First-principles data

compound, symmetry, system, functional, remark, result, lab value
GdSb2Y, R-3m, -, PBE, -, volume 30.4 Å³ per atom, -
Hf2N4VZr, Cmmm, -, PBEsol, -, density of states within about 0.4 eV of the Fermi level 0.403 states/eV per atom; spin polarisation near the Fermi level 8.11 %; largest spin moment on one atom 0.885 μB; energy of mixing from Hf3VN4 and Zr3VN4 in the Cmmm structure -7.070 meV/atom, -
Ruddlesden-Popper Ba2PbO4, I4/mmm, "(001) surface, 20.1 Å film", HSE06@PBE, -, computed smallest direct gap 2.541 eV, -
CaZrO3, Imma, -, SevenNet-l3i5 (machine-learned potential), -, formation energy -3.23 eV per atom, "CaZrO3 (Pnma): formation enthalpy = -1767 kJ/mol (298 K, Kubaschewski's thermochemical tables)"
Ge3Sn(0 1 0) surface, P21/m, 8.2-Å-thick slab passivated with hydrogen, vdW-DF2, -, ionization potential 4.98 eV, -
PbS2Se2Ti, P3m1, "niobium-on-lead substitution (Nb_Pb), site fraction 1/4", rev-vdW-DF2, doubtful, lattice constant c 11.97 Å, -
CdF8Mg2Pb, I4/mmm, -, LDA, doubtful, mean electron effective mass 2.02 electron masses, -
Hf2Ge, I4/mcm, "neutral Hf vacancy, 24-atom cell", PBEsol, -, density of states within about 0.4 eV of the Fermi level 0.648 states/eV per atom, -
O4TiV(1 0 0) surface, Cmmm, 12.9 Å thin film, PBEsol, -, work function 5.69 eV, -
trigonal Te, P3121, "(0001) surface, 6.0 Å film", PBEsol, -, mean distance to the nearest neighbour 3.022 Å; distance between the film's outermost nuclei 3.452 Å; shortest distance between two atoms 3.022 Å, -
Ta, Im-3m, -, LDA, -, volume 17.1 Å³ per atom, volume = 18.06 Å³/atom (diffraction)
tetragonal FeZr2(1 0 1) surface, -, 8.3 Å thin film, PBEsol, -, surface energy 2.03 J/m², -
CoCu(1 0 0) surface, C2/m, 4.0 Å thin film, r2SCAN, doubtful: it includes the strain energy of another functional's geometry, surface energy 1.86 J/m², -
CdMg2O4Zn, P4/mmm, "neutral fluorine interstitial defect (F_i), supercell size: 32 atoms", PBE+D3, doubtful, net spin moment of the cell 0.371 μB; largest spin moment on one atom 0.160 μB, -
In2B2AsP3, Pm, "Ge substituting for In (next to 1 As and 3 P), 1 in 8", PBE+D3(BJ), doubtful: it includes the strain energy of another functional's geometry, substitution energy -0.26 eV, -
NbSi4Ti, F222, "manganese-on-titanium substitution (Mn_Ti), site fraction 1/6", PBEsol, -, density of states within about 0.4 eV of the Fermi level 0.343 states/eV per atom; spin polarisation near the Fermi level 1.69 %; net spin moment of the cell 1.503 μB; largest spin moment on one atom 1.222 μB, -
SrPd2As2, P4/nmm, "neutral Pd vacancy (5-fold site), 30-atom cell", PBE, -, density of states within about 0.4 eV of the Fermi level 0.494 states/eV per atom, -
BiGa(1 0 0) surface, P4/nmm, 11.7 Å thin film, MS2, doubtful: it includes the strain energy of another functional's geometry, surface energy 0.56 J/m², -
HfZrVSe6, P3m1, -, PBE+D3(BJ), -, net magnetic moment 0.21 μB per atom, -
O4PdW, Cmmm, "2D form, 2 layers thick", LDA, doubtful, work function 6.81 eV, -
O4TiZr(0 0 1) surface, P2/c, 10.2 Å thin film, LDA, -, electron affinity 3.95 eV, -
YPtBi, F-43m, "neutral Pt-on-Bi antisite, 24-atom cell", LDA, -, mean outward shift of the defect site's first shell of neighbours 0.073 Å; largest shift of a host atom 0.118 Å, -
w-AlN(10-10) surface, -, 8.1 Å thin film, rSCAN, -, electron affinity 2.95 eV, "AlN (wurtzite, P63mc): electron affinity = 1.9 eV (298 K)"
SnGe7, R3m, "Bi substituting for Sn, 1 in 4", PBE, doubtful, density of states within about 0.4 eV of the Fermi level 0.125 states/eV per atom, -
HfN4TiZr2, Pmm2, "neutral vacancy on the nitrogen sublattice (V_N) (site 2 of 4), supercell size: 32 atoms, reference: pure elements", MACE-MPA-0 (machine-learned potential), -, formation energy 3.11 eV, -
AlN5Sc4, Immm, -, PET-OMAD-S (machine-learned potential), -, lowest optical phonon at the zone centre (negative if imaginary) 103.5 cm⁻¹, -
BiSbSnTe4, C2/m, -, rev-vdW-DF2, -, formation energy -0.21 eV per atom, -
Al4SSe2Te, P3m1, "tin-on-aluminum substitution (Sn_Al) (site 4 of 4), 6.25% Sn-doped, at a (0001) biaxial strain of +0.75% (ordered structure's axes)", LDA, doubtful, net spin moment of the cell 0.000 μB; largest spin moment on one atom 0.000 μB, -
HfAl, P4/mmm, "Nb substituting for Hf, 25% Nb", r2SCAN, -, lattice constant a 2.945 Å; lattice constant c 4.155 Å; mean distance from the doped site to its 12 nearest neighbours 2.942 Å; change in volume per atom -2.765 %, -
HfTe2, P-3m1, -, r2SCAN, -, density of states within about 0.2 eV of the Fermi level 0.228 states/eV per atom; mean Fermi velocity 4.632 10⁵ m/s, -
anatase TiO2, I41/amd, "(110) surface, 6.7 Å film", HSE06, -, ionization potential 7.50 eV, "TiO2 (anatase, I41/amd): ionisation energy = 7.3 eV (valence band maximum relative to vacuum)"
RuCoAl2, P4/mmm, "(110) surface, 10.3 Å film", PBE, -, work function 4.79 eV, -